First-principles data

At the GGA-PBE level, MnFe2Pt in Pmm2 (+2% biaxial strain in the (100) plane) shows an a of 2.997 Å, a b-axis lattice constant of 4.243 Å, a lattice constant c of 8.507 Å, a density ρ of 11.11 g/cm³, a ⟨dNN⟩ of 2.567 Å and a min. Fe–1NN distance of 2.512 Å.
According to rev-vdW-DF2, HfPtS₄ in P2/m, monoclinic ((100) in-plane biaxial strain of -1.2%) has an a of 5.801 Å, a b-axis lattice constant of 3.560 Å, a lattice constant c of 5.825 Å, a density ρ of 6.933 g/cm³, a ⟨dNN⟩ of 2.447 Å and a min. Hf–1NN distance of 2.529 Å.
According to GGA-PBE, GeBi2Te4 in I-4m2 has an a of 6.231 Å, a lattice constant c of 12.27 Å, a density ρ of 6.978 g/cm³ and a ⟨dNN⟩ of 3.056 Å. Experimentally, GeBi2Te4 (hexagonal, R-3m) has a density of 7.54 g/cm³.
At the GGA-PBE level, Al₃As₂Sb in P3m1, trigonal ((112̄0) in-plane biaxial strain of -4.5%) shows an a of 4.067 Å, a lattice constant c of 9.772 Å, a density ρ of 4.032 g/cm³, a ⟨dNN⟩ of 2.450 Å, a min. Al–1NN distance of 2.419 Å and a distance from Al to its farthest first-shell neighbor of 2.606 Å.
At the r2SCAN meta-GGA level, PdAuSn₈ in C222, orthorhombic ((100) in-plane biaxial strain of -3%) shows an a of 6.709 Å, a b-axis lattice constant of 11.49 Å, a lattice constant c of 6.263 Å, a density ρ of 8.621 g/cm³, a ⟨dNN⟩ of 2.802 Å and a min. Pd–1NN distance of 2.789 Å.
At the r2SCAN meta-GGA level, a free-standing 2D crystal of VReS₄ shows an a of 3.123 Å, a b-axis lattice constant of 5.431 Å, a ⟨dNN⟩ of 2.346 Å, a thickness d from the bottommost to the topmost atom of 3.034 Å, a min. V–1NN distance of 2.338 Å and a distance from V to its farthest first-shell neighbor of 2.347 Å.
At the GGA-PBEsol level, ε-TaN in P6̄2m, hexagonal shows an a of 5.184 Å, a lattice constant c of 2.898 Å, a density ρ of 14.40 g/cm³, a ⟨dNN⟩ of 2.078 Å, a min. N–1NN distance of 2.039 Å and a distance from N to its farthest first-shell neighbor of 2.155 Å. Measurements on it find a = 5.191, c = 2.906 Å (ε, hexagonal) and a density of 14.1 g/cm³ (hexagonal, directly measured, not X-ray density).
According to r2SCAN meta-GGA, Y₃Sc₄N₇ in R3m, rhombohedral has an a of 3.306 Å, a lattice constant c of 56.66 Å, a density ρ of 5.059 g/cm³ and a ⟨dNN⟩ of 2.324 Å.
At the r2SCAN meta-GGA level, HfZr₂Nb₂N₅ in R3m, rhombohedral (under 12 GPa) shows an a of 3.145 Å, a lattice constant c of 38.47 Å, a density ρ of 9.325 g/cm³, a ⟨dNN⟩ of 2.210 Å, a min. Hf–1NN distance of 2.195 Å and a distance from Hf to its farthest first-shell neighbor of 2.220 Å.
At the DFT-LDA level, MgZnO2 in P3m1 (P3m1 order with 50% unlike pairs) shows an a of 3.232 Å, a lattice constant c of 15.21 Å, a density ρ of 4.407 g/cm³ and a ⟨dNN⟩ of 1.951 Å.
According to rev-vdW-DF2, Pb₂Si₄C₃Ge₃ in P3m1, trigonal (under 1.5 GPa) has an a of 3.395 Å, a lattice constant c of 21.21 Å, a density ρ of 6.123 g/cm³, a ⟨dNN⟩ of 2.144 Å, a min. Ge–1NN distance of 2.290 Å and a distance from Ge to its farthest first-shell neighbor of 2.782 Å.
According to PBE+D3(BJ), MoReS4 in P-3m1 (at 2 GPa) has an a of 3.121 Å, a lattice constant c of 23.40 Å, a density ρ of 6.902 g/cm³, a ⟨dNN⟩ of 2.389 Å, a min. Mo–1NN distance of 2.391 Å and a distance from Mo to its farthest first-shell neighbor of 2.392 Å.
At the r2SCAN meta-GGA level, YInN₂ in P2₁/m, monoclinic ((010) in-plane biaxial strain of +3%) shows an a of 6.909 Å, a b-axis lattice constant of 4.728 Å, a lattice constant c of 7.782 Å, a density ρ of 6.747 g/cm³, a ⟨dNN⟩ of 2.365 Å and a min. N–1NN distance of 2.360 Å.
At the PBE+U level, La₂FeO₄ in Cmce, orthorhombic shows an a of 5.505 Å, a b-axis lattice constant of 12.51 Å and a lattice constant c of 5.901 Å.
According to GGA-PBEsol, LaAuCdCu in F4̄3m, cubic has an a of 6.958 Å, a density ρ of 10.09 g/cm³, a ⟨dNN⟩ of 3.013 Å, a min. Cd–1NN distance of 3.013 Å and a distance from Cd to its farthest first-shell neighbor of 3.013 Å.
According to GGA-PBE, PrFe₃Ni₆As₅ in Ama2, orthorhombic has an a of 10.24 Å, a b-axis lattice constant of 12.11 Å and a lattice constant c of 6.986 Å.
According to GGA-PBEsol, a free-standing 2D crystal of InSe has an a of 4.003 Å, a b-axis lattice constant of 11.04 Å, a ⟨dNN⟩ of 2.644 Å, a thickness d from the bottommost to the topmost atom of 3.376 Å, a min. In–1NN distance of 2.644 Å and a distance from In to its farthest first-shell neighbor of 2.755 Å.
At the GGA-PBEsol level, MgZn₅O₆ in Cm, monoclinic (uniaxially strained by -3% along [100]) shows an a of 11.47 Å, a b-axis lattice constant of 3.284 Å, a lattice constant c of 7.725 Å, a density ρ of 5.268 g/cm³, a ⟨dNN⟩ of 1.966 Å and a min. Zn–1NN distance of 1.964 Å.
According to GGA-PBE, HgZnS₂ in P3m1, trigonal (uniaxially strained by -1.6% along [0001]) has an a of 4.043 Å, a lattice constant c of 6.579 Å, a density ρ of 5.886 g/cm³, a ⟨dNN⟩ of 2.412 Å, a min. Zn–1NN distance of 2.337 Å and a distance from Zn to its farthest first-shell neighbor of 2.428 Å.
At the GGA-PBEsol level, Nb2CN in P3m1 (+3.6% uniaxial strain along [1-100]) shows an a of 3.338 Å, a lattice constant c of 5.710 Å, a density ρ of 6.562 g/cm³, a ⟨dNN⟩ of 2.017 Å, a min. N–1NN distance of 2.015 Å and a distance from N to its farthest first-shell neighbor of 2.097 Å.
According to GGA-PBE, Co₄Cu₃Al₇ in P3m1, trigonal has an a of 2.749 Å, a lattice constant c of 28.25 Å, a density ρ of 5.526 g/cm³ and a ⟨dNN⟩ of 2.472 Å.
According to r2SCAN meta-GGA, SiSn in Cm (-0.75% uniaxial strain along [010]) has an a of 14.04 Å, a b-axis lattice constant of 4.177 Å, a lattice constant c of 6.036 Å, a density ρ of 4.558 g/cm³, a ⟨dNN⟩ of 2.489 Å and a min. Sn–1NN distance of 2.591 Å.
According to GGA-PBEsol, BaHg₂As₂ in I4/mmm, tetragonal has an a of 4.541 Å, a lattice constant c of 12.34 Å, a density ρ of 8.983 g/cm³, a ⟨dNN⟩ of 2.901 Å, a min. Hg–1NN distance of 2.875 Å and a distance from Hg to its farthest first-shell neighbor of 3.211 Å.
At the GGA-PBEsol level, Ni₅Ge₃ in C2/c, monoclinic shows an a of 10.69 Å, a b-axis lattice constant of 6.656 Å, a lattice constant c of 6.286 Å, a density ρ of 8.850 g/cm³, a ⟨dNN⟩ of 2.359 Å and a β (conventional cell) of 120.9 deg.
At the GGA-PBEsol level, ε-Cu₃Sn in Pmmn, orthorhombic shows an a of 4.264 Å, a b-axis lattice constant of 5.444 Å, a lattice constant c of 4.776 Å, a density ρ of 9.268 g/cm³, a ⟨dNN⟩ of 2.598 Å and a min. Sn–1NN distance of 2.694 Å. Experimentally, it has a = 4.32, b = 5.49, c = 4.74 Å (diffraction, on the paper's own axes) and a density of 8.9 g/cm³ (orthorhombic Cu3Ti type).
According to GGA-PBEsol, CdZn3O4 in Cm has an a of 22.24 Å, a b-axis lattice constant of 3.302 Å, a lattice constant c of 5.796 Å, a density ρ of 6.014 g/cm³, a ⟨dNN⟩ of 1.993 Å and a β (conventional cell) of 104.8 deg.
According to GGA-PBEsol, ScRh₆C₂Se₂ in Pm, monoclinic ((010) in-plane biaxial strain of +3%) has an a of 7.345 Å, a b-axis lattice constant of 3.084 Å, a lattice constant c of 7.393 Å, a density ρ of 8.914 g/cm³, a ⟨dNN⟩ of 2.137 Å and a min. Sc–1NN distance of 2.441 Å.
At the GGA-PBEsol level, Nb₄O₅S₅ in P1̄, triclinic shows an a of 5.383 Å, a b-axis lattice constant of 6.154 Å, a lattice constant c of 9.988 Å, a density ρ of 3.215 g/cm³ and a ⟨dNN⟩ of 2.050 Å.
According to GGA-PBE, Fe₃SSe₂ in P6̄m2, hexagonal (uniaxially strained by -2.4% along [11̄00]) has an a of 3.639 Å, a lattice constant c of 15.48 Å, a density ρ of 6.639 g/cm³, a ⟨dNN⟩ of 2.383 Å, a min. S–1NN distance of 2.338 Å and a distance from S to its farthest first-shell neighbor of 2.482 Å.
At the GGA-PBEsol level, In₃AlSb₄ in R3m, rhombohedral ((0001) in-plane biaxial strain of +4.5%) shows an a of 4.756 Å, a lattice constant c of 86.85 Å, a density ρ of 5.027 g/cm³, a ⟨dNN⟩ of 2.793 Å, a min. Sb–1NN distance of 2.673 Å and a distance from Sb to its farthest first-shell neighbor of 2.880 Å.
At the PBE+D3(BJ) level, WMo₃S₈ in Imm2, orthorhombic ((010) in-plane biaxial strain of +1%) shows an a of 3.181 Å, a b-axis lattice constant of 24.09 Å, a lattice constant c of 5.510 Å, a density ρ of 5.727 g/cm³, a ⟨dNN⟩ of 2.407 Å and a min. S–1NN distance of 2.405 Å.
According to r2SCAN meta-GGA, ScBa₂NbO₆ in P4/mmm, tetragonal ((001) in-plane biaxial strain of +0.8%) has an a of 4.149 Å, a lattice constant c of 8.265 Å, a density ρ of 5.935 g/cm³, a ⟨dNN⟩ of 2.181 Å, a min. Sc–1NN distance of 2.074 Å and a distance from Sc to its farthest first-shell neighbor of 2.200 Å.